| Crystal | Symmetry | System | observed | Method | Remark | Result |
|---|---|---|---|---|---|---|
| Fr2NiH4 | I4/mmm | - | - | GGA-PBEsol | doubtful | low-frequency dielectric constant 7.1 |
| SrPt3B | P4mm | cell parameters taken from CaPt3B | - | GGA-PBEsol | - | calculated Eg 0.00 eV |
| CSe2 | Cmce | - | - | HSE06+D3 | - | calculated minimum direct energy gap 3.282 eV; reciprocal of the direction-averaged inverse hole effective mass 1.030 mₑ |
| HfZr3Pb2As2 | P3m1 | cell parameters taken from HfZr3Sb2As2 | - | r²SCAN | - | calculated Eg 0.00 eV |
| In2W3O12 | Pbcn | +3% biaxial strain parallel to (001) | - | HSE | - | calculated minimum direct energy gap 6.005 eV; energy relative to the unstrained structure 8.210 meV/atom; mean in-plane stress (negative in compression) 2.470 GPa |
| Cd4SeSPo2 | C2 | - | - | PET-MAD-S 1.6 (machine-learned potential) | - | V/N 32.1 A^3/atom |
| InSb3S2Te4 | Pm | +1% biaxial strain parallel to (001) | - | r2SCAN+D3(BJ) | - | energy relative to the unstrained structure 1.239 meV/atom; mean in-plane stress (negative in compression) 0.676 GPa |
| Al2W5 | R-3m | - | - | GGA-PBEsol | - | frequency of the lowest Γ-point optical mode (negative values denote imaginary frequencies) 102.7 1/cm |
| Ta7Co6 | R-3m | - | - | PBEsol+DMFT | - | calculated Eg 0.00 eV |
| Rh3Zn2 | R-3m | - | - | r²SCAN | - | calculated Eg 0.00 eV |
| ErMg2La | Fm-3m | - | - | SevenNet-0 (machine-learned potential) | - | enthalpy of formation -0.09 eV per atom |
| W4Ir2PtAg | Pmm2 | +1% biaxial strain in the (001) plane | - | GGA-PBEsol | - | V/N 15.2 A^3/atom |
| ZrSiSe4 | I41/amd | - | - | SevenNet-0 (machine-learned potential) | - | frequency of the lowest Γ-point optical mode (negative values denote imaginary frequencies) -33.97 1/cm |
| SrAuCuGe2 | I-4m2 | - | - | GGA-PBEsol | - | electronic DOS in a window of about ±0.2 eV centered on the Fermi energy 0.314 states/eV per atom |
| alpha-YC2 | - | +2% [110] uniaxial strain | - | PET-OMat-S (machine-learned potential) | - | energy relative to the unstrained structure 2.916 meV/atom; σ_uniaxial (tensile > 0) 3.264 GPa |
| SrPdF6 | R-3m | - | - | PET-MAD-S 1.6 (machine-learned potential) | without LO-TO splitting | maximum zone-center phonon frequency (no LO-TO splitting) 580 1/cm |
| Sr2Ge3S8 | C2/m | - | - | LAK | doubtful: it includes the strain energy of another functional's geometry | enthalpy of formation -0.87 eV per atom |
| wurtzite InAs | P63mc | under +2.25% shear between [0001] and [1-100] | InAs (wurtzite, P63mc): band gap 0.44 eV (nanostructure, 300 K, polarized photocurrent spectroscopy) | r²SCAN | doubtful: the gap is so narrow that the bands may be crossed or inverted | calculated minimum direct energy gap 0.131 eV |
| LiRhS2 | R-3m | - | - | DFT-LDA | - | me* 0.72 mₑ |
| C5H10N10O2 | P-1 | - | - | r2SCAN+D3(BJ) | without LO-TO splitting | maximum zone-center phonon frequency (no LO-TO splitting) 3243 1/cm |
| YHf2Al4 | I4/mmm | - | - | r²SCAN | - | electronic DOS in a window of about ±0.2 eV centered on the Fermi energy 0.693 states/eV per atom |
| VWIn | P3m1 | - | - | r²SCAN | - | V/N 16.5 A^3/atom |
| C50H60N4S2 | P-1 | at p = 2 GPa | - | HSE06+D3(BJ) | doubtful: the cell isn't fully relaxed | calculated Eg 1.21 eV |
| Al5BN5P | Cm | cell parameters taken from Ga5BN5P | - | r²SCAN | - | mean NN distance 1.859 Å |